Crystal  Symmetry  Case  Functional  Remark  Result  observed
zinc-blende ZnSe  F-43m  -0.5% (001) biaxial strain  DFT-PBEsol  -  cell volume per atom 22 Å³ per atom  unstrained ZnSe (F-43m): volume = 22.76 Å³/atom (diffraction)
tetragonal BaTiO3  -  -  DFT-PBE  -  cell volume per atom 13 Å³ per atom  volume = 12.85 Å³/atom (diffraction)
CoNi4Si10  Immm  under uniaxial strain of +2% in the [001] direction  DFT-PBE  -  cell volume per atom 13 Å³ per atom  -
Hf2SnGeO8  Cm  -  DFT (LDA)  -  average electron effective mass 0.46 m0  -
SnSSe  C2/m  under uniaxial strain of -1.5% in the [010] direction  HSE06@PBE  -  calculated minimum vertical band gap 1.703 eV  -
3R-WS2  -  -  DFT (LDA)  -  cell volume per atom 17 Å³ per atom  volume = 17.74 Å³/atom (diffraction)
In5P2As2Sb  R3m  -  DFT-PBE  doubtful: it includes the strain energy of another functional's geometry  E_form -0.2 eV/atom  -
B4 MgSe  -  -  vdW-DF-cx  without LO-TO splitting  highest optical phonon frequency at Γ 290 cm^-1  -